Within HSE06 hybrid DFT, the (110) facet of orthorhombic Sn₂OFBr (Cmme) (d_slab = 5.1 Å) is found to have an ionization energy of 5.77 eV.
Within HSE06 hybrid DFT, a thin film exposing the (010) face of chromia (t ≈ 8 Å, outermost Cr atoms replaced with Al) is found to have an ionization energy of 6.49 eV.
Within vdW-DF-C09, a two-dimensional structure of monoclinic Mn₂GeBr₆ (C2/m) (1L) is found to have an ionization energy of 6.02 eV.
Within DFT-LDA, the (110) facet of orthorhombic CdCaBaPAs (Cmc2₁) (d_slab = 12.7 Å) is found to have an ionization energy of 3.19 eV.
Within r2SCAN meta-GGA, the (100) facet of tetragonal In₂ScYN₄ (I4̄m2) (d_slab = 7.1 Å) is found to have an ionization energy of 3.99 eV.
Within DFT-LDA, the (010) facet of monoclinic CuLaCaTe₃ (P2₁/m) (d_slab = 6.4 Å) is found to have an ionization energy of 4.34 eV.
Experimentally, the (101) surface of TiO2 (I41/amd) has an ionisation energy of 8.07 eV ((101) face, photoelectron spectroscopy). Within HSE12s, the (101) facet of anatase titanium dioxide (I4₁/amd) (d_slab = 7.0 Å) is found to have an ionization energy of 9.02 eV.
Within DFT (PBEsol), the (110) facet of tetragonal tantalum nitride (I4₁md) (d_slab = 13.3 Å) is found to have an ionization energy of 3.25 eV.
The (010) facet of orthorhombic BaCaCdAsBi (Cmc2₁) (d_slab = 9.3 Å) was studied in SCAN+rVV10, where its ionization energy equals 2.44 eV.
Within HSE06 hybrid DFT, the (100) facet of tetragonal Al₂InP₂Sb (I4̄m2) (d_slab = 4.1 Å) is found to have an ionization energy of 5.36 eV.
Within r2SCAN+D3(BJ), a two-dimensional structure of monoclinic CoAsO₄ (C2/m) (N = 2 layers) is found to have an ionization energy of 7.74 eV.
Within HSE06 hybrid DFT, the (001) facet of tetragonal thorium tetrachloride (I4₁/a) (d_slab = 12.8 Å) is found to have an ionization energy of 9.32 eV.
Within r2SCAN+D3(BJ), a sheet of Ga2TeSe (P63mc) (3 layers) (remark: doubtful) is found to have an ionization energy of 5.70 eV.
Within HSE06 hybrid DFT, a two-dimensional structure of monoclinic Pb₂CaBr₆ (C2/m) (N = 2 layers) is found to have an ionization energy of 7.55 eV.
A two-dimensional structure of HRhS₂ was studied in DFT-LDA, where its ionization energy equals 5.61 eV.
Within DFT (PBEsol), the (112̄0) facet of rhombohedral Li₂HCl (R3̄m) (d_slab = 11.6 Å) is found to have an ionization energy of 5.34 eV.